crystal, space group, case, method, atomic volume [Å³ per atom], experiment
In5Sb3Te3, Pmm2, -, PET-OMat-S (machine-learned potential), 38.1, -
Al2CuGaLa, I4mm, -, DFT-PBEsol, 18.9, -
AgHfPtZn, I-4m2, -, HISS+SOC, 16.7, -
CuIr2Mo, I4/mmm, -, r2SCAN-L, 14.2, -
AsBaHgRb, F-43m, -, DFT-r2SCAN, 33.8, -
wolfram, -, uniaxial [111] strain of -0.5%, DFT-r2SCAN, 15.9, unstrained W (Im-3m): volume = 15.85 Å³/atom (diffraction)
lanthanum oxytelluride, I4/mmm, -, DFT-r2SCAN, 22.4, volume = 22.13 Å³/atom (diffraction)
BaBi2Hf, R-3m, +1% (0001) biaxial strain, DFT-PBEsol, 33.1, -
MoN2RuTi2, Imm2, -, optPBE-vdW, 12.1, -
AgCuSc2Se4, Cm, -, DFT-r2SCAN, 22.3, -
WC-type niobium(III) nitride, -, uniaxial [11-20] strain of -1%, PET-OMat-S (machine-learned potential), 11.0, unstrained NbN (P-6m2): volume = 10.44 Å³/atom (diffraction)
Ti3Li, P4/mmm, -, DFT-PBEsol, 17.4, -